Li₂HgSiTe₄ (space group I4̄2m) by r2SCAN meta-GGA => density 5.109 g/cm³, mean distance to the nearest neighbour 2.620 Å, lattice constant a 6.228 Å, lattice constant c 12.62 Å, mean distance from the Li site to its 4 nearest neighbours 2.727 Å
K₂WCl₆ (space group Fm3̄m), +1% (001) biaxial strain by r2SCAN meta-GGA => density 3.349 g/cm³, mean distance to the nearest neighbour 2.610 Å, shortest distance from Cl to its first shell of neighbours 2.363 Å, longest distance from Cl to its first shell of neighbours 2.373 Å, strain normal to the (001) plane -1.147 %
In₃GaP₄ (space group P4̄3m) by DFT (PBEsol) => density 4.658 g/cm³, mean distance to the nearest neighbour 2.443 Å
In3Al2P5 (space group R3m) by DFT (PBE) => density 3.814 g/cm³, mean distance to the nearest neighbour 2.455 Å, lattice constant a 4.082 Å, lattice constant c 50.09 Å, mean distance from the P site to its first shell of neighbours 2.489 Å
La₃AlO₆ (space group Cm) by r2SCAN meta-GGA => density 6.167 g/cm³, mean distance to the nearest neighbour 2.087 Å, lattice constant a 13.00 Å, lattice constant b 3.939 Å, lattice constant c 5.966 Å, β of the conventional cell 108.0 °
MgCuO₂ (space group P6̄m2) by DFT (PBE) => density 4.441 g/cm³, mean distance to the nearest neighbour 2.032 Å, lattice constant a 3.520 Å, lattice constant c 4.177 Å, mean distance from the Cu site to its 5 nearest neighbours 2.055 Å
LuFeC₂ (space group Amm2) by DFT (PBE) => density 9.099 g/cm³, mean distance to the nearest neighbour 1.820 Å, lattice constant a 3.479 Å, lattice constant b 4.525 Å, lattice constant c 5.908 Å, mean distance from the Fe site to its 4 nearest neighbours 1.946 Å [measured: a = 3.45, b = 4.528, c = 5.965 Å (polycrystal, powder diffraction, on the paper's own axes)]
dhcp Al (space group P6₃/mmc) by DFT (PBEsol) => density 2.759 g/cm³, mean distance to the nearest neighbour 2.836 Å, lattice constant a 2.836 Å, lattice constant c 9.326 Å, mean distance from the Al site to its 12 nearest neighbours 2.843 Å [measured: Al (Fm-3m): density = 2.699 g/cm³ (298 K, hard drawn)]
NiAl (space group P213) by r2SCAN meta-GGA => density 5.941 g/cm³, mean distance to the nearest neighbour 2.389 Å, lattice constant a 4.575 Å, mean distance from the Ni site to its 7 nearest neighbours 2.452 Å [measured: NiAl (B2, Pm-3m): density = 5.9 g/cm³]
AlNbO₄ (space group I4̄m2) by DFT (PBEsol) => density 4.460 g/cm³, mean distance to the nearest neighbour 1.929 Å, lattice constant a 3.798 Å, lattice constant c 9.490 Å, mean distance from the Al site to its 6 nearest neighbours 1.930 Å
MoFeGa (space group I4mm) by DFT (PBEsol) (remark: doubtful) => density 9.463 g/cm³, mean distance to the nearest neighbour 2.495 Å, lattice constant a 2.836 Å, lattice constant c 9.664 Å, mean distance from the Ga site to its 13 nearest neighbours 2.702 Å
BaI₂ (space group P3̄m1) by r2SCAN+D3(BJ) => density 4.176 g/cm³, mean distance to the nearest neighbour 3.455 Å, lattice constant a 5.124 Å, lattice constant c 6.840 Å, shortest distance from Ba to another atom 3.455 Å [measured: BaI2 (Pnma): density = 5.15 g/cm³ (printed as specific gravity)]
Mo2STe3 (space group P-6m2), P3m1 order with 12% unlike pairs by rev-vdW-DF2 => density 7.150 g/cm³, mean distance to the nearest neighbour 2.658 Å, lattice constant a 3.444 Å, lattice constant c 27.43 Å
CuCdZn₂O₄ (space group Amm2) by DFT (PBE) => density 5.496 g/cm³, mean distance to the nearest neighbour 1.996 Å, lattice constant a 3.314 Å, lattice constant b 8.036 Å, lattice constant c 8.410 Å, mean distance from the Cu site to its 4 nearest neighbours 2.032 Å
TiNb (space group Cmmm) by DFT (PBEsol) => density 6.901 g/cm³, mean distance to the nearest neighbour 2.801 Å, lattice constant a 3.223 Å, lattice constant b 4.581 Å, lattice constant c 4.588 Å, mean distance from the Ti site to its 8 nearest neighbours 2.802 Å
L12 Pd3Fe (space group Pm-3m), -1.2% biaxial strain in the (001) plane by DFT (PBEsol) => density 11.23 g/cm³, mean distance to the nearest neighbour 2.672 Å, shortest distance from Pd to its first shell of neighbours 2.672 Å, longest distance from Pd to its first shell of neighbours 2.710 Å, strain normal to the (001) plane 1.526 %
GePb₂C₂ (space group R3m) by rev-vdW-DF2 => density 8.882 g/cm³, mean distance to the nearest neighbour 2.226 Å, lattice constant a 3.239 Å, lattice constant c 63.10 Å, mean distance from the Pb site to its first shell of neighbours 3.232 Å
Rb₂MgZnF₆ (space group P4/mmm) by DFT (PBEsol) => density 4.566 g/cm³, mean distance to the nearest neighbour 2.202 Å, lattice constant a 4.084 Å, lattice constant c 8.169 Å, mean distance from the Mg site to its 6 nearest neighbours 2.033 Å
CsCl-type SiRu (space group Pm3̄m) by DFT (PBE) => density 8.462 g/cm³, mean distance to the nearest neighbour 2.544 Å, lattice constant a 2.937 Å, mean distance from the Si site to its 8 nearest neighbours 2.544 Å [measured: density = 8.5 g/cm³ (β, B2), a = 2.9 Å (α, CsCl type)]
In₂NAs (space group Pmm2) by DFT (PBE) => density 6.011 g/cm³, mean distance to the nearest neighbour 2.381 Å, lattice constant a 3.997 Å, lattice constant b 3.997 Å, lattice constant c 16.53 Å, mean distance from the N site to its 4 nearest neighbours 2.272 Å
Cr₂AlB₂ MAB phase by DFT (PBE) => density 5.354 g/cm³, mean distance to the nearest neighbour 2.024 Å, lattice constant a 2.922 Å, lattice constant b 11.05 Å, lattice constant c 2.932 Å, mean distance from the Cr site to its 6 nearest neighbours 2.171 Å [measured: a = 2.939, b = 11.06, c = 2.971 Å (powder X-ray diffraction, on the paper's own axes)]
CuZr (space group Pm-3m), -0.8% uniaxial strain along [110] by DFT (PBEsol) => density 7.690 g/cm³, mean distance to the nearest neighbour 2.785 Å, shortest distance from Zr to its first shell of neighbours 2.785 Å, longest distance from Zr to its first shell of neighbours 2.794 Å [measured: unstrained CuZr (amorphous, metallic glass): density = 7.33 g/cm³]
calcite-type ZnCO₃ by r2SCAN meta-GGA => density 4.440 g/cm³, mean distance to the nearest neighbour 1.454 Å, lattice constant a 4.661 Å, lattice constant c 14.95 Å, mean distance from the Zn site to its 6 nearest neighbours 2.109 Å [measured: density = 4.43 g/cm³ (smithsonite, calcite type, specific gravity), a = 4.653 Å (smithsonite)]
HfSnSi2O8 (space group Cmmm) by DFT (PBEsol) => density 6.641 g/cm³, mean distance to the nearest neighbour 1.842 Å